When zinc-blende InP (F-43m) is calculated with PBE, the calculated largest spacing between adjacent energy levels near the Fermi level is 0.434 eV and the calculated gap between the highest occupied and lowest unoccupied levels is 0.434 eV. As measured, it has a band gap of 1.3 eV (sphalerite).

We ran PBEsol on CsHSO4 (P21/c) and found that its calculated largest spacing between adjacent energy levels near the Fermi level is 5.685 eV and its calculated gap between the highest occupied and lowest unoccupied levels is 5.685 eV.

We ran PBEsol on neutral $\mathrm{V_{Ge}}$ in Ge$_3$N$_4$ (trigermanium tetranitride) (I-43d, #220) (28-atom cell) and found that its calculated largest spacing between adjacent energy levels near the Fermi level is 0.639 eV and its calculated gap between the highest occupied and lowest unoccupied levels is 0.050 eV.

We ran PBE on Mg4 O8 Si1 Ti1 (P3m1, #156) and found that its calculated largest spacing between adjacent energy levels near the Fermi level is 4.580 eV and its calculated gap between the highest occupied and lowest unoccupied levels is 4.580 eV.

We ran PBE0 on C (carbon) (Fmmm, #69) and found that its calculated largest spacing between adjacent energy levels near the Fermi level is 0.605 eV and its calculated gap between the highest occupied and lowest unoccupied levels is 0.605 eV. In experiments on C (diamond, Fd-3m), the band gap is 5.45 eV (undoped).

We ran LDA on SiO$_2$ (silicon(IV) oxide) (C222$_1$, #20) and found that its calculated largest spacing between adjacent energy levels near the Fermi level is 5.508 eV and its calculated gap between the highest occupied and lowest unoccupied levels is 5.508 eV. In the lab, SiO2 (phase not stated) shows a band gap of 9.0 eV (indirect).

We ran WC on a free-standing 2D crystal of P (elemental phosphorus) and found that its calculated largest spacing between adjacent energy levels near the Fermi level is 1.871 eV and its calculated gap between the highest occupied and lowest unoccupied levels is 1.871 eV.

When neutral $\mathrm{Sn_{Si}}$ (4-fold site) in Ge3 N8 Si2 Sn1 (R3m, #160) (28-atom cell) is calculated with PBEsol, the calculated largest spacing between adjacent energy levels near the Fermi level is 2.333 eV and the calculated gap between the highest occupied and lowest unoccupied levels is 2.333 eV.

We ran PBE on Al2 Ga1 In3 N6 (P3m1, #156) and found that its calculated largest spacing between adjacent energy levels near the Fermi level is 0.334 eV and its calculated gap between the highest occupied and lowest unoccupied levels is 0.334 eV.

When Al6 N8 Sn1 Zn1 (Pm, #6) is calculated with PBE+D3, the calculated largest spacing between adjacent energy levels near the Fermi level is 2.385 eV and the calculated gap between the highest occupied and lowest unoccupied levels is 2.385 eV.

We ran r²SCAN+D3(BJ) on HfZrO$_4$ (hafnium zirconate) (I-4m2, #119) and found that its calculated largest spacing between adjacent energy levels near the Fermi level is 4.637 eV and its calculated gap between the highest occupied and lowest unoccupied levels is 4.637 eV.

We ran SCAN on In substituting for Al in wurtzite AlN (P63mc) (1 in 18) and found that its calculated largest spacing between adjacent energy levels near the Fermi level is 4.301 eV and its calculated gap between the highest occupied and lowest unoccupied levels is 4.301 eV. Experiment gives undoped AlN (2H, P63mc) a band gap of 6.2 eV (300 K).

We ran GFN1-xTB (tight binding) on neutral $\mathrm{S_{Se}}$ (site 1 of 2) in S1 Se1 W1 (P-6m2, #187) (36-atom cell) and found that its calculated largest spacing between adjacent energy levels near the Fermi level is 1.101 eV and its calculated gap between the highest occupied and lowest unoccupied levels is 1.101 eV. As measured, S1 Se1 W1 (P3m1) has an optical gap of 1.84 eV (film, 1 layer, photoluminescence band centre).

We ran PBE on Ga2 In1 O6 Sc1 (R3, #146) and found that its calculated largest spacing between adjacent energy levels near the Fermi level is 2.563 eV and its calculated gap between the highest occupied and lowest unoccupied levels is 2.563 eV.

When neutral $\mathrm{V_{Zr}}$ in N8 Si3 Zr3 (R3, #146) (28-atom cell) is calculated with RPBE, the calculated largest spacing between adjacent energy levels near the Fermi level is 1.976 eV and the calculated gap between the highest occupied and lowest unoccupied levels is 0.105 eV.

When Ge1 Si1 (R-3m, #166) is calculated with HSE06@PBE, the calculated largest spacing between adjacent energy levels near the Fermi level is 0.937 eV and the calculated gap between the highest occupied and lowest unoccupied levels is 0.937 eV. In the lab, Si0.5Ge0.5 (alloy, amorphous) shows an optical gap of 1.43 eV (film, hydrogenated a-Si,Ge:H, about 50 at.% Ge, magnetron sputtered, Tauc plot).

We ran r²SCAN on N substituting for C (site 1 of 2) in 4H-SiC (P63mc) (1 in 16) and found that its calculated largest spacing between adjacent energy levels near the Fermi level is 2.156 eV and its calculated gap between the highest occupied and lowest unoccupied levels is 0.000 eV. Experimentally, undoped SiC (4H, P63mc) has a band gap of 3.26 eV (below 5 K).

We ran PBE+D3(BJ) on neutral $\mathrm{S_{Se}}$ in Mo1 S1 Se1 (P-6m2, #187) (24-atom cell) and found that its calculated largest spacing between adjacent energy levels near the Fermi level is 0.653 eV and its calculated gap between the highest occupied and lowest unoccupied levels is 0.653 eV. Measurements on Mo1 S1 Se1 (P3m1) find an optical gap of 1.68 eV (film, 1 layer, photoluminescence).

We ran HSE06 on $\mathrm{P_{O}}$ (site 1 of 3) in Ge1 O8 Si3 (Cmmm, #65) (1 in 16) and found that its calculated largest spacing between adjacent energy levels near the Fermi level is 2.378 eV, its calculated gap between the highest occupied and lowest unoccupied levels is 2.378 eV, its total spin magnetic moment of the cell is 1 μ_B and its largest local magnetic moment (spin contribution) is 0.431 μ_B.

When neutral $\mathrm{V_{S}}$ in a sheet of S3 Se1 Sn2 (36-atom cell) is calculated with HSE06@PBE, the calculated largest spacing between adjacent energy levels near the Fermi level is 1.082 eV and the calculated gap between the highest occupied and lowest unoccupied levels is 1.082 eV.

When In2AlP2As (P3m1) is calculated with HSEsol, the calculated largest spacing between adjacent energy levels near the Fermi level is 1.217 eV and the calculated gap between the highest occupied and lowest unoccupied levels is 1.217 eV.

We ran PBEsol on C6 Cs2 Ir1 Li1 N6 (Fm-3m, #225) and found that its calculated largest spacing between adjacent energy levels near the Fermi level is 5.360 eV and its calculated gap between the highest occupied and lowest unoccupied levels is 5.360 eV.

We ran PBE on neutral $\mathrm{V_{S}}$ in a sheet of Ge1 S4 Sn1 (24-atom cell) and found that its calculated largest spacing between adjacent energy levels near the Fermi level is 0.503 eV and its calculated gap between the highest occupied and lowest unoccupied levels is 0.503 eV.

When Al substituting for Ga in GaBAs2 (R3m) (1 in 7) is calculated with HSE06@PBE, the calculated largest spacing between adjacent energy levels near the Fermi level is 1.091 eV and the calculated gap between the highest occupied and lowest unoccupied levels is 1.091 eV.